DFT results

With r2SCAN+rVV10, we obtain for LaGeCl (R-3m) a density of 5.15 g/cm³, an energy above competing phases of 99 meV/atom, a cohesive energy of 4.89 eV/atom and a states at Fermi level of 0.32 per eV per atom. With VASP (PBEsol, Makov-Payne), we obtain for the Ge impurity in Al35Ga12In1N48 strained by −2% a (+/−) depth of -0.0882 eV, a correlation energy U of 0.272 eV and an optical ionisation energy of 1.53 eV. Calculations on V4GaGe3 (I4/mcm) with DFT (LDA) yield a density of 7.66 g/cm³ and a states at Fermi level of 0.76 per eV per atom. With DD-r2SCANH, we obtain for PrP5 (P2_1/m, No. 11) (remark: 4f levels left out) a theoretical band gap of 0.55 eV. With DFT (PBE), we obtain for SrLa2Ir3Sn3 (Amm2, No. 38) a formation energy of -0.69 eV/atom. Calculations on chalcopyrite CdSiAs2 (I-42d) with DFT (r2SCAN) yield a net magnetic moment of 0.00 μB/atom. With our DFT code (r2SCAN), we obtain for Cd-doped InSe (10^17.95 cm⁻³) grown at 650 °C with an anion share of 1 (remark: in holes, at the solubility limit) a log10 of the doping limit per cm³ of 17.44. Calculations on HfTeS (Pnma, No. 62) with DFT (r2SCAN) yield a density of 6.54 g/cm³ and a cohesive energy of 5.26 eV/atom. Calculations on the (001) AcMgSi surface (P4/nmm, No. 129) with DFT (r2SCAN) yield a work function of 3.09 eV. Calculations on gallium-doped germanium with a dopant concentration of 10^20 cm⁻³, grown at 900 °C under a hydrogen partial pressure of 10^0 bar and subsequently annealed at 725 °C with VASP (PBEsol with hybrid band edges) yield a log10 of the holes per cm³ of 20.00 and an acceptor level of 0.00817 eV. Calculations on La3Hf5Be12 (R-3m, No. 166) with DFT (r2SCAN) yield a volume of 16.5 Å³/atom. With r2SCAN+rVV10, we obtain for Mg2V2O7 (C2/m) a formation energy of -2.80 eV/atom. Measurements on Mg2V2O7 (P-1) find a formation enthalpy of -2835 kJ/mol (298 K, Kubaschewski's thermochemical tables).